DFT results

PrIrSn2 (space group Immm, No. 71) by r²SCAN (remark: 4f moments left out) => magnetic moment 0.00 μB/atom
(107)-oriented Ru2Pt3 surface (space group I4/mmm, No. 139) by r²SCAN => surface energy γ 2.14 J/m^2
Zr5N4 (space group I4/m) by r²SCAN => bulk modulus B0 220 GPa
Ba2P2S6 (space group P2_1/c, No. 14) by the study of doping limits (r2SCAN, against HSE06's band edges) => n-type dopability limit below the conduction-band minimum (CBM) 0.99 eV
YIrSi3 (space group I4mm, No. 107) by r²SCAN => magnetic moment 0.00 μB/atom
CsErZnSe3 (space group Cmcm, No. 63) by HSE (remark: 4f levels left out) => theoretical E_gap 3.11 eV; vs lab value: optical gap = 2.56 eV (for the face normal to the 10.9 Å axis, at an unstated temperature, by optical absorption, on a single crystal)
tetragonal SrHfO3 (space group I4/mcm, No. 140), interstitial zinc by the study of a defect (r2SCAN, against HSE06's band edges) => energy of formation of the defect with the Fermi energy at the gap centre, in the growth limit that favours it 3.06 eV, interstitial formation energy at mid-gap (elemental reference) 3.06 eV
AcN (space group P6_3mc, No. 186) by HSE => theoretical smallest direct band-gap energy Eg,dir 1.57 eV, theoretical band gap with SOC 0.84 eV